Computed values

Within DD-RSH-CAM, rhombohedral perovskite lanthanum gallium oxide (-1% uniaxial strain along [0001]) is found to have a calculated band gap of 6.55 eV. Experimentally, unstrained LaGaO3 (Pnma) has a band gap of 4.4 eV.
Within HSE06, Ta3Mo (Fm-3m) is found to have a calculated band gap of 0.00 eV.
Sr₃CuAg₂As₃ (No. 155) (at 4 GPa) was studied in HSE06, where its calculated band gap equals 0.00 eV.
Within PBE0, CsGeSbI6 (P312) (at 4 GPa) is found to have a calculated band gap of 3.32 eV.
Within HSE06, Mg₂SSe (No. 166) is found to have a calculated band gap of 2.88 eV.
Within HSE06, Ba₂PbSnSe₃S (No. 6) (+1% uniaxial strain along [001]) is found to have a calculated band gap of 1.80 eV.
Within HSE06, Ti₄Si₃Ge (No. 12) is found to have a calculated band gap of 0.00 eV.
Within MS1, Ba₃Sr (No. 65) is found to have a calculated band gap of 0.00 eV.
Within HSE06, β-hafnium molybdate (+3% uniaxial strain along [100]) is found to have a calculated band gap of 4.44 eV.
Cr₂Ir (No. 63) (+3.38% shear strain between [100] and [010]) was studied in PBEsol, where its calculated band gap equals 0.00 eV.
AgSb2 (P-3m1) (on the lattice of CdSb2) was studied in OFR2, where its calculated band gap equals 0.00 eV.
Within LDA, LaTaN2O (Fmm2) is found to have a calculated band gap of 0.78 eV. When LaTaN2O (perovskite) is measured, the optical gap is 2.0 eV (powder, 298 K, diffuse reflectance onset).
Within DD-r²SCANH, Zn₂Ge₂P₃Sb (No. 5) is found to have a calculated band gap of 1.37 eV.
Within rSCAN, rock-salt YN (Fm-3m) (-3% uniaxial strain along [001]) is found to have a calculated band gap of 0.33 eV. As measured, unstrained YN (Fm-3m) has a band gap of 1.5 eV.
ZnCd₂ (No. 225) (on the lattice of ZnSn2) was studied in mBEEF, where its calculated band gap equals 0.00 eV.
Zr₆Ga₂FeN₃ (No. 12) was studied in HSEsol, where its calculated band gap equals 0.00 eV.
CdI2-type vanadium(IV) telluride (+6.75% shear strain between [1-100] and [11-20]) was studied in HSE06+D3(BJ), where its calculated band gap equals 0.00 eV.
Within BLYP, CaMgTe₂ (No. 166) is found to have a calculated band gap of 1.72 eV.
Within HSE06, Pd2Tl3 (P-3m1) (-0.8% biaxial strain in the (10-10) plane) is found to have a calculated band gap of 0.00 eV.
Within HSE06+D3(BJ), Hf₂Ti₂SSe₇ (No. 156) (+2% biaxial strain in the (0001) plane) is found to have a calculated band gap of 0.29 eV.
Mg₂GeZn₂O₅ (No. 160) was studied in HSE06, where its calculated band gap equals 1.34 eV.
Within HSE06, SrLaNO (No. 160) is found to have a calculated band gap of 2.68 eV.
Within LDA, tin(II) chloride (No. 12) (+2.4% biaxial strain in the (100) plane) is found to have a calculated band gap of 1.77 eV. When unstrained SnCl2 (Pnma) is measured, the band gap is 3.9 eV (300 K, diffuse reflectance).
MgHgSe₂ (No. 12) was studied in r²SCAN, where its calculated band gap equals 1.28 eV.
Al₄SeS₅ (No. 8) was studied in r²SCAN0, where its calculated band gap equals 3.03 eV.
Within LDA, PNO₂F₆ (No. 65) (at 1.5 GPa) is found to have a calculated band gap of 3.04 eV.
Within HSE12s, SiP (R3m) (at 1 GPa) is found to have a calculated band gap of 0.53 eV. Experiment gives SiP (Cmc21) at ambient pressure a band gap of 1.71 eV.
TiVAs (No. 129) was studied in PBEsol+DMFT, where its calculated band gap equals 0.00 eV.
GeSi3 (P-4m2) (at 2 GPa) was studied in HSE06, where its calculated band gap equals 0.92 eV.
Within HSE06, CsTlCu₂Br₃Cl (No. 1) (+2.4% biaxial strain in the (001) plane, other dimensions held) is found to have a calculated band gap of 3.83 eV.
Within HSE06, Sc6CuAuIn4 (I4/mmm) (+3% biaxial strain in the (001) plane, other dimensions held) is found to have a calculated band gap of 0.00 eV.
Ga₄PAs₂Sb (No. 111) was studied in HSE06, where its calculated band gap equals 0.90 eV.